Simulation summary

CNBr in Pmmn, #59 by r2SCAN+D4 => volume 22.1 Å^3/atom
BaAs4O6S in P6/mmm, #191 by rev-vdW-DF2 => volume 16.4 Å^3/atom
KIrTe2 in R-3m by r2SCAN+rVV10 => volume 27.6 Å^3/atom
BaNa2TeCl2 in P-3m1, #164 by vdW-DF-cx => volume 28.5 Å^3/atom
PbCaLi2 in Fm-3m, #225 by r2SCAN+rVV10 => volume 21.1 Å^3/atom
Y4Sn3Si in Amm2 by r²SCAN => volume 26.1 Å^3/atom
CdHgMg in P4mm, #99 by GGA-PBEsol => volume 20.7 Å^3/atom
AgBr in P4/nmm by HSE06+D3 => volume 23.4 Å^3/atom [observed: AgBr (Fm-3m): volume = 24.04 Å³/atom (diffraction)]
Li2BC in P63/mmc by r2SCAN+rVV10 => volume 9.9 Å^3/atom
LiTi2Al5 in P4/mmm by r²SCAN => volume 15.4 Å^3/atom
ZnCa3 in Cmcm, #63 by r²SCAN => volume 34.4 Å^3/atom
TlLaF4 in P4/mmm by r²SCAN => volume 18.4 Å^3/atom
anti-Ruddlesden–Popper Ca4As2O by r²SCAN => volume 22.6 Å^3/atom
Pb2SnF6 in I4/mmm by r2SCAN+rVV10 => volume 16.8 Å^3/atom
Sn2Th in Cmcm, #63 by r²SCAN => volume 28.6 Å^3/atom [observed: volume = 27.79 Å³/atom (diffraction)]
LuMgPd2 in P4/mmm by GGA-PBEsol => volume 17.6 Å^3/atom
NaAs3O4Cl2 in P1, #1 by r2SCAN+rVV10 => volume 16.6 Å^3/atom
InSe in P3m1, #156 by r2SCAN+rVV10 => volume 30.6 Å^3/atom
Al2Ba3As4 in Pnma, #62 by r²SCAN => volume 29.5 Å^3/atom
AlMoOs2 in Fm-3m, #225 by r²SCAN => volume 14.3 Å^3/atom
MoK2O3F2 in Pna2_1, #33 by r²SCAN => volume 15.4 Å^3/atom
Cu3P in Pm-3m, #221 by r²SCAN => volume 20.4 Å^3/atom [observed: Cu3P (P63cm): volume = 12.61 Å³/atom (diffraction)]
BiPbPt in F-43m, #216 by r2SCAN+rVV10 => volume 25.6 Å^3/atom
TaOF3 in Imm2 by r2SCAN+rVV10 => volume 12.6 Å^3/atom
ordered LiCd0.75Zn0.25P in P-4m2, #115 by r²SCAN => volume 18.0 Å^3/atom
CoPa2 in I4/mcm, #140 by r²SCAN => volume 19.8 Å^3/atom
Pt3BaSe4 in P4/m, #83 by r²SCAN => volume 23.2 Å^3/atom
L12 Pd3La by r²SCAN => volume 18.5 Å^3/atom [observed: volume = 18.85 Å³/atom (diffraction)]
ThLaB2N2 in C2/m, #12 by r²SCAN => volume 13.8 Å^3/atom
Ga3PdLa12 in Im-3m, #229 by r²SCAN => volume 29.8 Å^3/atom
AuPdNb in Imm2, #44 by GGA-PBEsol => volume 16.0 Å^3/atom
OsSbTe in P2_1/c, #14 by r2SCAN+rVV10 => volume 22.2 Å^3/atom